Computed values

When the ordered Cd$_{0.75}$Hg$_{0.25}$Te(010) surface [Cm, #8] (thickness t = 6.9 Å) is calculated with PET-OMat-S (machine-learned potential), the surface energy is 0.15 J/m2.

We ran LDA on a sheet of HfSeS [P3m1, #156] (2 monolayers) and found that its calculated smallest direct gap is 1.408 eV.

When the MnFeNi$_2$(110) surface [P4/mmm, #123] (thickness t = 7.4 Å) is calculated with PBE, the surface energy is 1.98 J/m2.

When the (100) surface of Ga3Al2As3Sb2 [I-4m2] (6.3 Å film) is calculated with PBE, the calculated band gap is 0.00 eV.

We ran PBE on HfTiTaNbB$_8$ [Pmmm, #47] (remark: doubtful: it includes the strain energy of another functional's geometry) and found that its energy of mixing from Ti2TaNbB8 and Hf2TaNbB8 in the Pmmm structure is 7.250 meV/atom.

We ran HSE06 on the In$_2$GaPAs$_2$(11-20) surface [P3m1, #156] (thickness t = 4.2 Å) and found that its calculated band gap is 2.31 eV.

When the HfZr$_2$S$_6$(11-20) surface [P-3m1, #164] (thickness t = 9.3 Å) is calculated with LDA, the electron affinity is 5.01 eV.

We ran PBEsol on WVC [P3m1] and found that its volume is 11.5 Å³/atom.

We ran LDA on the (001) surface of Cs2Se [Pnma] (5.3 Å film) and found that its ionization energy is 2.42 eV.

When CrNiTe2 [P-3m1] is calculated with PBE, the calculated band gap is 0.00 eV.

We ran HSE06@PBE on a sheet of tetragonal PbO (2 monolayers) and found that its ionization energy is 5.02 eV.

When the neutral H$_{\mathrm{i}}$ defect in Ga$_3$Al$_3$As$_5$Sb [P1, #1] (supercell size: 24 atoms, reference: pure elements) is calculated with MACE-MPA-0 (machine-learned potential), the formation energy is 1.07 eV.

When the Zr$_{\mathrm{Ti}}$ defect (site 2 of 2) in Ti$_2$NbVO$_8$ [P1, #1] (site fraction 1/6) is calculated with r2SCAN (remark: doubtful), the net spin moment of the cell is 6 μB.

When the ordered Sc$_{0.6}$Ga$_{0.4}$N(100) surface [C2/m, #12] (thickness t = 10.4 Å) is calculated with SevenNet-0 (machine-learned potential), the surface energy is 1.30 J/m2.

When the Rb$_2$PdTe$_2$(100) surface [Immm, #71] (thickness t = 4.0 Å) is calculated with LDA, the work function is 3.72 eV.

We ran PBE on Ga$_2$AlAsSb$_2$ [Cm, #8] and found that its lattice constant a is 15.91 Å, its lattice constant b is 4.287 Å and its lattice constant c is 10.21 Å.

When a neutral Se vacancy (site 3 of 4) in Ga2TeSe [P3m1] (48-atom cell, from the pure elements) is calculated with PET-MAD-S 1.6+D3(BJ) (machine-learned potential), the formation energy is 3.61 eV.

We ran PBE on the neutral Zr$_{\mathrm{i}}$ defect in ordered Hf$_{0.5}$Zr$_{0.5}$O$_2$ [P-4m2, #115] (supercell size: 24 atoms) and found that its largest shift of a host atom is 0.202 Å.

When the Sn$_{\mathrm{Ge}}$ defect (site 1 of 2) in R8 Ge (with 3.12% tin) is calculated with PBEsol, the lattice constant a is 9.915 Å, the lattice constant c is 5.881 Å, the mean distance from the doped site to its 4 nearest neighbours is 2.647 Å and the change in volume per atom is 1.378 %.

We ran PBE+D3(BJ) on Bi2TeSe [P3m1] and found that its lattice constant a is 4.323 Å and its lattice constant c is 23.17 Å.

We ran r2SCAN on Ga6P3SbAs2 [Pm] and found that its mean electron effective mass is 0.09 m_e.

As measured, LiNbO3 (R3c) has an electron affinity of 1.5 eV. When the ferroelectric LiNbO$_3$(11-20) surface [R3c, #161] (thickness t = 5.2 Å) is calculated with vdW-DF2, the electron affinity is 3.78 eV.

When the FeNiB$_2$(010) surface [Pmc2$_1$, #26] (thickness t = 7.8 Å) is calculated with r2SCAN (remark: doubtful), the work function is 4.96 eV.

When Cu3Au-type PdAu$_3$ is calculated with PET-MAD-S 1.6 (machine-learned potential), the elastic Debye temperature is 170.4 K.

When LiAlS$_2$ [R3m, #160] is calculated with PBE+D3(BJ), the mean electron effective mass is 0.27 m_e.

When BaCoMnGe$_2$ [Fdd2, #43] is calculated with PBE (remark: doubtful), the lattice constant a is 6.424 Å, the lattice constant b is 10.63 Å, the lattice constant c is 12.26 Å, the density is 6.294 g/cm³, the mean distance to the nearest neighbour is 2.582 Å and the shortest distance between two atoms is 2.365 Å.

In the lab, SbAs (R-3m) shows a volume of 25.35 Å³/atom (diffraction). When SbAs [R3m, #160] is calculated with PBE, the volume is 26.8 Å³/atom.

When a sheet of CdCl2 [R-3m] (2 layers) is calculated with r2SCAN+D4, the mean electron effective mass is 0.41 m_e.

When the InBP$_2$(11-20) surface [R3m, #160] (thickness t = 7.3 Å) is calculated with PBE+D3(BJ), the electron affinity is 4.42 eV.

When a sheet of SbAsO$_4$ is calculated with PBEsol (remark: doubtful), the hole mass (harmonic mean over directions) is 0.592 m_e.

When ordered Sc$_{0.5}$In$_{0.5}$N [P3m1, #156] is calculated with PBE (remark: without LO-TO splitting), the highest zone-center phonon frequency is 549 cm-1.

We ran MACE-MPA-0 (machine-learned potential) on the δ′-NbN(10-10) surface [P6$_3$/mmc, #194] (thickness t = 7.7 Å) and found that its surface energy is 1.74 J/m2.